DFT results

W2V3C5 [I-4m2]
functional: DFT (LDA)
mean atomic volume: 12 Å³/atom

AlGaAs2 [R3m, rhombohedral]
functional: GFN1-xTB (tight binding)
mean atomic volume: 23 Å³/atom

norsethite MgBaC2O6 [R-3c, rhombohedral]
functional: PET-OMAD-S (machine-learned potential)
mean atomic volume: 12 Å³/atom
measured: MgBaC2O6 (R32): volume = 12.21 Å³/atom (diffraction)

NbHfPb2O6 [Pmm2, orthorhombic]
functional: MACE-MPA-0 (machine-learned potential)
mean atomic volume: 14 Å³/atom

SiSH2 [P4/mmm]
functional: rev-vdW-DF2
mean atomic volume: 12 Å³/atom

Hg2Cd2S3Te [P3m1, trigonal]
functional: DFT (LDA)
mean atomic volume: 26 Å³/atom

SbBN2 [R3m, rhombohedral]
functional: DFT-PBE
mean atomic volume: 11 Å³/atom

ReMo [P3m1, trigonal], at 16 GPa
functional: DFT-PBE
mean atomic volume: 15 Å³/atom